With PBEsol, we obtain for NiB (nickel monoboride) [Pnma] a volume of 8 Å³ per atom. Experimentally, NiB (Cmcm) has a volume of 8.02 Å³/atom (diffraction).

With HSE06@PBE, we obtain for AgInI₂ [I4/mcm] (under biaxial strain of +2% in the (110) plane) a computed band gap of 1.4 eV.

With PBEsol, we obtain for MnFe₂Co [Cmmm] (under biaxial strain of +1.5% in the (100) plane) a computed band gap of 0.0 eV.

With LDA, we obtain for an ultrathin sheet of MoSeTe (+1.2% in-plane biaxial strain) an energy relative to the unstrained cell of 3.793 meV/atom and a mean in-plane stress, positive in tension of 1.484 N/m.

Calculations on LaMnZn₂ [P4/mmm] (keeping the LaMnAu₂ lattice) with PBEsol yield a computed band gap of 0.0 eV.

With GFN1-xTB (tight binding), we obtain for ordered MoS₀.₅Se₁.₅ [Imm2] (remark: doubtful: it relaxed to a cell whose proportions differ from the given one's by over 8%) a hole mass (harmonic mean over directions) of 1.319 m_e.

Calculations on CaMgSi (calcium magnesium silicide) [Pnma] (+2.4% strain along the [001] axis, no transverse cell relaxation) with PBEsol yield a computed band gap of 0.0 eV. In experiments on unstrained CaMgSi (Pnma), the band gap is 0.26 eV (photoemission).

With PBEsol, we obtain for Sn₂PbSi₅ [Cmm2] (under biaxial strain of +1% in the (001) plane) a density of states within about 0.2 eV of the Fermi level of 0.087 states/eV per atom, an energy relative to the unstrained cell of 1.494 meV/atom and a mean in-plane stress, positive in tension of 0.979 GPa.

Calculations on ThAl [Cmcm] with r²SCAN yield a formation energy of -0.4 eV per atom.

With r²SCAN, we obtain for WC-type niobium(III) nitride a density of states within about 0.2 eV of the Fermi level of 0.088 states/eV per atom.

Calculations on Co₃NiSi₂ [Amm2] (keeping the Co₃NiAl₂ lattice) with PBE yield a net magnetic moment of 0.5 μB per atom.

With PBEsol, we obtain for AgZn₃B [P6/mmm] (at a pressure of 6 GPa) a computed band gap of 0.0 eV.

With SevenNet-0 (machine-learned potential), we obtain for HfGeO₄ (hafnium germanate) [P-4m2] (remark: without LO-TO splitting) a highest zone-center phonon frequency of 703 cm⁻¹.

Calculations on CaCo2Si2O8 [P1] with PBE+U yield a largest spin moment on one atom of 3.070 μB.

With PBE, we obtain for Mn₃CoNi₄ [Cmmm] (under biaxial strain of +1.6% in the (001) plane) a lattice constant a of 5.381 Å, a lattice constant b of 13.77 Å, a lattice constant c of 2.630 Å, a density of 7.814 g/cm³, a mean distance to the nearest neighbour of 2.528 Å and a shortest distance from Co to its first shell of neighbours of 2.512 Å.

With PBE, we obtain for Ca2SrPBi [P4/mmm] a computed band gap of 0.0 eV.

Calculations on Sb₂Te₃ (diantimony tritelluride) [C2/c] with SevenNet-l3i5 (machine-learned potential) (remark: doubtful: it includes the strain energy of another functional's geometry) yield a formation energy of 0.0 eV per atom. In the lab, Sb2Te3 (rhombohedral, R-3m) shows a formation enthalpy of -56.5 kJ/mol, or -0.117 eV/atom (298 K).

With PET-OMat-S (machine-learned potential), we obtain for Ca₅Ge₃H [I4/mcm] a volume of 24 Å³ per atom.

Calculations on L12 Pd₃Fe with r²SCAN yield a volume of 14 Å³ per atom.

With SevenNet-0 (machine-learned potential), we obtain for ZrSn₂HfO₈ [I-4] (remark: without LO-TO splitting) a highest zone-center phonon frequency of 690 cm⁻¹.

With PBE, we obtain for Na₅MnO₅ [C2/c] (spins antiparallel between neighbouring (001) planes) a computed smallest direct gap of 1.193 eV.

With PBE, we obtain for WGeSiS₆ [P2] a mean electron effective mass of 0.65 electron masses.

Calculations on ordered Ga₀.₅Al₀.₅As [Cm] with r2SCANh yield a computed band gap of 1.7 eV.

Calculations on CoCuGaSb [Pmc21] (+1% biaxial strain in the (001) plane) with PBEsol yield a lattice constant a of 3.674 Å, a lattice constant b of 5.922 Å, a lattice constant c of 5.612 Å, a density of 8.539 g/cm³, a mean distance to the nearest neighbour of 2.436 Å and a shortest distance from Ga to its first shell of neighbours of 2.358 Å.

With PBE+U, we obtain for Ba₂SrTi₃O₉ [Cm] (under biaxial strain of +1% in the (001) plane) a mean electron effective mass of 0.70 electron masses.

Calculations on a sheet of TiSn2S3Se3 with r²SCAN (remark: doubtful) yield an electron affinity of 6.0 eV.

With PBE, we obtain for WC-type MoN [P-6m2] a volume of 10 Å³ per atom. In the lab, MoN (P63mc) shows a volume of 10.01 Å³/atom (diffraction).

Calculations on CdSnO3 [Pnma] with PBE yield a volume of 13 Å³ per atom.

Calculations on an ultrathin sheet of Ta₃CrSe₈ with HSE06 (remark: doubtful) yield a net magnetic moment of 0.2 μB per atom.

With PBE, we obtain for Zr₂GeSiO₈ [I-4] a formation energy of -2.8 eV per atom.

Calculations on ordered Cd₀.₈Zn₀.₂O [R-3m] (under biaxial strain of +1.6% in the (0001) plane) with PET-OMAD-S (machine-learned potential) yield a volume of 12 Å³ per atom.

Calculations on CoPd2Pt [Cm] with revPBE yield a density of states within about 0.2 eV of the Fermi level of 1.109 states/eV per atom, a mean Fermi velocity of 2.912 10⁵ m/s, a spin polarisation near the Fermi level of -58.72 % and a largest spin moment on one atom of 2.116 μB.